First-principles data

Compound	Symmetry	Case	measured	Theory	Calculated band gap [eV]
rhombohedral SmKO2	R-3m	uniaxial strain ∥ [11-20]: +0.75%	-	PBEsol	0.00
orthorhombic PtCoRhTa	Pmmm	uniaxial [001] strain of +1%, laterally clamped	-	r²SCAN-L	0.00
RhPt5	Cmmm	-	-	HSEsol	0.00
monoclinic SnHgCu2Te4	C2	-	-	M06-2X	2.84
monoclinic TlK2CsCl4	P2/m	+1% biaxial strain parallel to (010)	-	PBEsol0	5.60
tetragonal PbAgSeF	P4/nmm	-	-	LC-ωPBE	6.21
Ti3Pt3Ge2Si	Imm2	-	-	r2SCAN	1.11
monoclinic ordered CaTe0.8Se0.2	C2/m	-	-	OFR2	1.82
orthorhombic ordered Ge0.4Si0.6	Imma	-	-	GFN1-xTB (tight binding)	0.00
tetragonal BiCa4Te2Br	I4/mmm	-	-	HSE06	1.84
beta-calcium nitride	-	-	Ca3N2 (α, anti-bixbyite, Ia-3): band gap 1.55 eV	HSE06	1.74
Cs4MoS4	P-43m	-	-	PBEsol	0.24
Li4HF3	Pm-3m	+0.75% uniaxial strain along [111]	-	HSE06	8.59
monoclinic WCaS4	P2/c	-	-	HSE06	1.08
trigonal Zr3S3Se2Te	P3m1	using the Ti3S3Se2Te cell parameters	-	HSE06+D3(BJ)	0.00
4Hc-tantalum diselenide	-	+1% biaxial strain parallel to (0001)	unstrained TaSe2 (phase not stated): band gap 0 eV (a metal, no gap)	sX-LDA	0.00
Y2Pt2In	P4/mbm	-	-	HSE06	0.00
monoclinic ordered Cs0.5K0.5ZnSb0.75P0.25	Cm	uniaxial strain ∥ [001]: +0.8%	-	LDA	0.00
rhombohedral SnNS3	R-3	uniaxial [11-20] strain of -3.6%, laterally clamped	-	HSE06	0.00
monoclinic MgNa4Si2Se6	C2	uniaxial strain ∥ [100]: -3%	unstrained MgNa4Si2Se6 (C2): band gap 2.85 eV (UV-vis-NIR diffuse reflectance)	optB88-vdW	2.90
TaMoCN	R-3m	-	-	r2SCAN	0.00
monoclinic SnCsH	P2_1/m	-	-	HSE03	0.86
La2Au3Al4Ge	P-4m2	-3% uniaxial strain along [100]	-	HSE06	0.00
tetragonal Pb7CdBa2	P-4m2	-	-	PBEsol	0.00